DFT results

hybrid DFT (HSE06) run on kesterite CdCu2GeSe4, fixed MgCu2GeSe4 cell finished: mean distance to the nearest neighbour = 2.420 Å, mean distance from the Cd site to its 4 nearest neighbours = 2.617 Å
DFT (r2SCAN) run on Pb4SnSe2Te3 (Imm2) finished: lattice constant a = 4.487 Å, lattice constant b = 6.397 Å, lattice constant c = 22.50 Å, density = 7.651 g/cm³, mean distance to the nearest neighbour = 3.118 Å
HSE03 run on Au5Cu3 (I4mm, No. 107), at 8 GPa finished: volume = 14.8 Å³/atom
DFT (r2SCAN) run on Sr2HfTiSe6 (P4mm) finished: density of states within about 0.2 eV of the Fermi level = 0.141 states/eV per atom
PET-OMAD-S (machine-learned potential) run on MgCdZnSe3 (Imm2) finished: bulk modulus = 53 GPa
PET-OMat-S (machine-learned potential) run on A15 V3Pb (Pm-3n) finished: volume = 15.9 Å³/atom; vs expt.: volume = 15.04 Å³/atom (diffraction)
DFT (r2SCAN) run on ordered Hf0.5Zr1.5NiGeSi (Cm, No. 8), under biaxial strain of -3% in the (010) plane finished: computed band gap = 0.00 eV
DFT (r2SCAN) run on CsAcSe2 (P6_3/mmc, No. 194), fixed CsAcTe2 cell finished: bulk modulus = 12 GPa
DFT (r2SCAN) run on Zr6N (P-31m), -1% uniaxial strain along [11-20] finished: volume = 20.6 Å³/atom
r²SCAN+rVV10 run on CuGeF4 (C2/c, No. 15), at 3 GPa finished: net moment = 0.17 μB/atom
DFT (r2SCAN) run on ScZrP2 (R-3m, No. 166) finished: volume = 18.6 Å³/atom
SevenNet-l3i5 (machine-learned potential) run on AgSn4 (Ccce) finished: volume = 26.5 Å³/atom